DFT results

## Cu$_{3}$Cs$_{3}$Sb$_{2}$ (P-3m1)
HSEsol results
mean atomic volume: 41.1 Å^3/atom

## BaTi(BO3)2 (P63/m), no spin
r²SCAN+rVV10 results
mean atomic volume: 11.9 Å^3/atom
lab value: BaTi(BO3)2 (R-3): volume 11.92 Å³/atom (diffraction)

## CaRbCs$_{2}$Cl$_{5}$ (P4/mmm)
r²SCAN+rVV10 results
net magnetic moment μ: 0.00 μ_B/atom

## Bi$_{3}$Mg$_{3}$Pm (P6$_{3}$/mmc)
r2SCAN meta-GGA results
mean atomic volume: 32.1 Å^3/atom

## Al$_{4}$NiY (Cmcm)
derived from the RPA on formation and cohesion (on PBEsol's orbitals) results
RPA heat of formation per unit mass: 1.293 kJ/g

## Mn$_{6}$RbAs$_{7}$O$_{24}$ (P2$_{1}$/m)
r²SCAN+U results
mean atomic volume: 13.2 Å^3/atom
lab value: volume 13.27 Å³/atom (293 K, diffraction)

## LuLi$_{2}$NaP$_{2}$ (P-3m1)
r2SCAN meta-GGA results
net magnetic moment μ: 0.00 μ_B/atom

## VMnLiO$_{5}$ (R32)
r²SCAN+U results
mean atomic volume: 12.4 Å^3/atom

## LuCu3ZnS4 (Pmc21)
r2SCAN meta-GGA results
formation energy from the elements: -0.93 eV/atom

## Sm2Ti2O7 (Fd-3m)
r2SCAN meta-GGA results
remark: 4f moments left out
net magnetic moment μ: 0.00 μ_B/atom

## LuCuS2 (R-3m)
HSE06 hybrid DFT results
calculated band gap E$_{g}$: 2.31 eV

## YbSb₂O₄Cl (Pnc2)
r2SCAN meta-GGA results
calculated density: 6.60 g/cc
decomposition energy (negative if stable): -29 meV/atom
crystal binding energy relative to isolated atoms: 4.55 eV/atom

## LuMgSn (I4/mmm)
r2SCAN meta-GGA results
bulk modulus: 64 GPa

## Sc(CN2)F (Pmmm)
HSE06 hybrid DFT results
calculated band gap E$_{g}$: 4.06 eV

## BeGaBS4 (I222)
HSEsol results
net magnetic moment μ: 0.00 μ_B/atom

## diantimony tritelluride (Sb$_{2}$Te$_{3}$) (Cmcm)
r²SCAN+D4 results
calculated density: 6.62 g/cc
density of states at the Fermi energy: 0.441 per eV per atom
lab value: Sb2Te3 (R-3m): density 6.29 g/cm³ (solid at its melting point)